DFT (r2SCAN) run on orthorhombic CaPtOF₂ (space group Pmm2) finished: volume per atom = 13.4 A^3/atom
DFT (r2SCAN) run on orthorhombic LaMoGa (space group Imma) finished: volume per atom = 21.0 A^3/atom
DFT (r2SCAN) run on orthorhombic Ti₂NbMo (space group Pmmm) finished: volume per atom = 16.7 A^3/atom
r2SCAN+rVV10 run on triclinic ZrWTe₄ (space group P1̄) finished: volume per atom = 28.4 A^3/atom
r2SCAN+rVV10 run on ScC3Bi4 (space group R3m) finished: volume per atom = 23.4 A^3/atom
DFT (r2SCAN) run on cubic Hg₂Os₂O₇ (space group Fd3̄m) finished: volume per atom = 12.4 A^3/atom
DFT (r2SCAN) run on Ga2MoO6 (space group P2/c) finished: volume per atom = 11.3 A^3/atom
DFT (r2SCAN) run on monoclinic SrNiF₆ (space group P2/c), no spin finished: volume per atom = 12.2 A^3/atom [experiment: SrNiF6 (R-3m): volume = 12.02 Å³/atom (diffraction)]
DFT (r2SCAN) run on rhombohedral Ta₂Co₃Ni (space group R3̄m) finished: volume per atom = 12.8 A^3/atom
r2SCAN+U run on triclinic CuCrTiO₄ (space group P1̄) finished: volume per atom = 11.9 A^3/atom
DFT (r2SCAN) run on trigonal VW₂ (space group P3̄m1) finished: volume per atom = 15.0 A^3/atom
r2SCAN+rVV10 run on 2H-tungsten(IV) telluride finished: volume per atom = 25.7 A^3/atom
r2SCAN+U run on monoclinic iron(III) vanadate (FeVO₄) (space group P2₁) finished: volume per atom = 10.2 A^3/atom [experiment: FeVO4 (Cmcm): volume = 11.86 Å³/atom (diffraction)]
r2SCAN+U run on BaNi2TiO6 (space group Cm) finished: volume per atom = 11.6 A^3/atom
r2SCAN+rVV10 run on tetragonal TiPt₅Te₂ (space group I4/mmm) finished: volume per atom = 18.9 A^3/atom
DFT (r2SCAN) run on LuRhO₃ perovskite finished: volume per atom = 11.1 A^3/atom
DFT (r2SCAN) run on monoclinic AuGaSiF₆ (space group P2) finished: volume per atom = 16.1 A^3/atom
r2SCAN+rVV10 run on AuSbF2 (space group C2) finished: volume per atom = 17.6 A^3/atom
DFT (r2SCAN) run on orthorhombic InZr₂SiN₅ (space group Pbcn) finished: volume per atom = 12.5 A^3/atom
r2SCAN+rVV10 run on tetragonal Cs₄TeS (space group I4̄m2) finished: volume per atom = 72.4 A^3/atom
DFT (r2SCAN) run on skutterudite cobalt triarsenide finished: volume per atom = 17.2 A^3/atom [experiment: volume = 17.26 Å³/atom (diffraction)]
DFT (r2SCAN) run on Ba3RhSe5 (space group P21/c) finished: volume per atom = 31.3 A^3/atom
DFT (r2SCAN) run on cubic Ti₇Si₃ (space group Im3̄m) finished: volume per atom = 16.7 A^3/atom
hybrid DFT (HSE06) run on LiNbO3-type lead nickelate finished: volume per atom = 11.7 A^3/atom
DFT (r2SCAN) run on orthorhombic MnPtGe (space group Pnma) finished: volume per atom = 16.2 A^3/atom
r2SCAN+U run on orthorhombic Ru₂VO₅ (space group Cmcm) finished: volume per atom = 11.7 A^3/atom
r2SCAN+rVV10 run on tetragonal SmBiMoO₅ (space group P4/m) finished: volume per atom = 14.1 A^3/atom
r2SCAN+rVV10 run on orthorhombic zirconium(IV) selenide (ZrSe₂) (space group Pmmn) finished: volume per atom = 27.0 A^3/atom
r2SCAN+rVV10 run on triclinic GaNbWS₅ (space group P1) finished: volume per atom = 19.5 A^3/atom
r2SCAN+U run on LaTiO3 (space group P4/mbm) finished: volume per atom = 12.5 A^3/atom [experiment: LaTiO3 (Pm-3m): volume = 12.05 Å³/atom (diffraction)]
r2SCAN+U run on cubic AgFe₅O₈ (space group P4₃32) finished: volume per atom = 11.1 A^3/atom
DFT (r2SCAN) run on tetragonal LuTaOs₄Sn₂ (space group P4/mmm) finished: volume per atom = 16.8 A^3/atom